Simulation summary

Sc2MnSe4 (Fd-3m), neutral Se vacancy, 28-atom cell, μi = μi(pure element) by AM05 (remark: doubtful: it includes the strain energy of another functional's geometry) -> formation energy 3.6 eV
wurtzite ZnSe (P63mc) by PET-OMat-S (machine-learned potential) -> volume 24 Å³/atom; vs experimental value: volume 22.39 Å³/atom (diffraction)
In4Se3S (Pmn21) by PBE+D3(BJ) -> mean electron effective mass 0.09 m_e
Pt4SeS7 (P3m1), isolated sheet, 1-layer slab by r2SCAN+D3(BJ) -> computed smallest direct gap 2.116 eV
InAl2NP2 (P3m1), (11-20) face, 7.5 Å thick layer by MACE-MPA-0+D3(BJ) (machine-learned potential) -> surface energy 0.5 J/m2
Cs4RbF5 (C2/m), (010) surface, 6.4 Å film by HSE06@PBE -> computed smallest direct gap 5.769 eV
YInO3 (Pm) by revTPSS (remark: doubtful: it includes the strain energy of another functional's geometry) -> formation energy -2.5 eV/atom
MgV2O6 (C2/m), (010) surface, 5.2 Å film by LAK (remark: doubtful: it includes the strain energy of another functional's geometry) -> surface energy 0.5 J/m2
CdHgSSe (P3m1) by PET-OMAD-S (machine-learned potential) (remark: without LO-TO splitting) -> highest zone-center phonon frequency 255 cm-1
LaOH (P4/nmm), N on the O site, on 1 of 8 sublattice sites by r2SCAN (remark: doubtful) -> net spin moment of the cell 1 μB
VSnSe4 (P2/m) by PBE+D3(BJ) -> net magnetic moment 0.1 μB/atom
wurtzite AlP (P63mc), Sb substituting for P, 1 in 18 by PBEsol -> substitution energy 1.3 eV
BaPb (Cmcm), (100) face, 10.6 Å thick layer by PBEsol -> density of states within about 0.2 eV of the Fermi level 0.946 states/eV per atom
HfNb3S8 (P-3m1) by PBE+D3(BJ) -> lattice constant a 6.771 Å, lattice constant c 5.727 Å, density 5.213 g/cm³, mean distance to the nearest neighbour 2.477 Å, mean spacing of the layers 5.727 Å
ZrPtSe3Te (Cm) by PBE+D3(BJ) -> mean spacing of the layers 6.244 Å
AlN (F-43m), (110) face, 14.0 Å thick layer by WC -> computed band gap 2.7 eV; vs experimental value: bulk AlN (zincblende, F-43m): band gap 5.34 eV